DFT results

Ti₄Co₃IrSb₄ [P4̄3m] by evGW0@r2SCAN → calculated smallest direct gap 1.555 eV, median energy of the optical transitions 3.899 eV
CsMg₃CdSb₃ [Pmm2] by HSE06 → calculated smallest direct gap 1.205 eV
La₂S₂HF [P6̄m2], lattice parameters set to La₂Se₂HF values by PBEsol → calculated smallest direct gap 2.245 eV
Mg2SnSiAs4 [I-4], +2% biaxial strain in the (100) plane, other dimensions held by PBEsol → calculated smallest direct gap 0.816 eV
ordered Rb₁.₅K₀.₅ZnPb [Pm], -2.25% (001) biaxial strain by CAM-B3LYP → calculated smallest direct gap 2.965 eV
CsCdIrCl₆ [P312], lattice parameters set to CsMgIrCl₆ values by HLE17 → calculated smallest direct gap 2.718 eV
Sn₂Ge₅Se₃Te₄ [Cm], under biaxial strain of +3% in the (100) plane, other dimensions fixed by HSE06 → calculated smallest direct gap 0.389 eV
Fr₃HBr₂ [P3̄m1] by HSE06 → calculated smallest direct gap 3.808 eV, shear modulus (Hill average) 4.79 GPa, Young's modulus (Hill average) 12.27 GPa, elastic constant C11 14.09 GPa, elastic constant C12 6.02 GPa, elastic constant C13 7.10 GPa
C₁₀H₁₀Cl₂HgN₆O₂ [P1̄] by DD-RSH-CAM → calculated smallest direct gap 5.673 eV
SrPb₂Hf₃O₉ [Cmmm] by SOGGA11-X → calculated smallest direct gap 6.316 eV
scheelite-type LuVO4 [I41/a], +1.6% biaxial strain in the (001) plane, other dimensions held by r2SCAN → calculated smallest direct gap 2.878 eV; vs experimental value: unstrained LuVO4 (I41/amd): band gap = 3.8 eV (single crystal)
KAuS₂O₈ [P1̄] by HSE06 → calculated smallest direct gap 3.645 eV, median energy of the optical transitions 10.41 eV
Sr₃Ga₃Ge₂TaO₁₄ [P321] by DD-RSH-CAM → calculated smallest direct gap 7.457 eV
C9H9ClO3 [P21], at 1.5 GPa by r2SCAN+D3(BJ) → calculated smallest direct gap 3.311 eV
Ag₂HgSiS₄ [Pmn2₁], -4.5% (001) biaxial strain by PBE0 → calculated smallest direct gap 2.361 eV, median energy of the optical transitions 7.373 eV
orthorhombic barium silicide, under 6 GPa by sX-LDA → calculated smallest direct gap 0.873 eV; vs experimental value: BaSi2 (Pnma): smallest direct gap = 1.39 eV (film, 500 nm, 295 K, direct absorption edge from photocurrent spectrum)
ordered Na₀.₅Li₀.₅ScS₂ [P3m1], under 4 GPa by GW (G0W0@r2SCAN) → calculated smallest direct gap 4.037 eV
carbon disulphide [Cmce], under 2 GPa by QSGW → calculated smallest direct gap 5.177 eV
ordered Ge₀.₅Sn₀.₅S₀.₂₅Te₀.₇₅ [P4mm] by HSE06 → calculated smallest direct gap 0.632 eV, median energy of the optical transitions 1.862 eV
Ga5NPAs3 [Cm], at 2 GPa by HSE06 → calculated smallest direct gap 0.784 eV
ordered Ga₀.₂₅In₀.₂₅Al₀.₅N [C2/m], uniaxial strain ε = -1.5% along [001] by mBEEF → calculated smallest direct gap 2.741 eV
Ag₂GeS₃ [Cmc2₁], uniaxial strain ε = -3.6% along [010] by HSE06 → calculated smallest direct gap 1.868 eV, energy relative to the unstrained cell 4.554 meV/atom, uniaxial stress, positive in tension -1.707 GPa; vs experimental value: unstrained Ag2GeS3 (Cmc21): smallest direct gap = 2.13 eV (powder, UV-vis diffuse reflectance)
WMo₂Se₄Te₂ [P3m1] by N12-SX → calculated smallest direct gap 1.107 eV
InGa₃BAs₅ [R3m] by MGGAC (remark: doubtful: the gap is so narrow that the bands may be crossed or inverted) → calculated smallest direct gap 0.139 eV
In2Te3 [Imm2] by HSE03 → calculated smallest direct gap 0.801 eV; vs experimental value: In2Te3 (F-43m): smallest direct gap = 1.14 eV (298 K)
Au2AlAsSe4 [I-4] by HSE12s → calculated smallest direct gap 1.404 eV
ZrSi₅C₆ [P4̄m2] by MN12-SX → calculated smallest direct gap 1.685 eV
ordered NaIn₀.₅Al₀.₅S₂ [I4̄], lattice parameters set to Na₂InAlSe₄ values by vdW-DF3-opt2 → calculated smallest direct gap 2.087 eV
Cs4Ag2PAs [Amm2], +1.6% biaxial strain in the (100) plane by HSE06 → calculated smallest direct gap 1.673 eV, energy relative to the unstrained cell 1.648 meV/atom, mean in-plane stress, positive in tension 0.446 GPa
C₅H₅NO₃S [P2₁/c] by r2SCAN+rVV10 → calculated smallest direct gap 3.125 eV
hexagonal cadmium(II) telluride, shear strain of +1.2% between the [112̄0] and [11̄00] directions by mTASK → calculated smallest direct gap 2.048 eV; vs experimental value: CdTe (wurtzite, P63mc): band gap = 1.53 eV (nanostructure, micro-photoluminescence)
stannite CZGSe, -1% (100) biaxial strain by r2SCAN (remark: doubtful: the gap is so narrow that the bands may be crossed or inverted) → calculated smallest direct gap 0.086 eV; vs experimental value: unstrained Cu2ZnGeSe4 (I-4): band gap = 1.38 eV (powder, diffuse reflectance)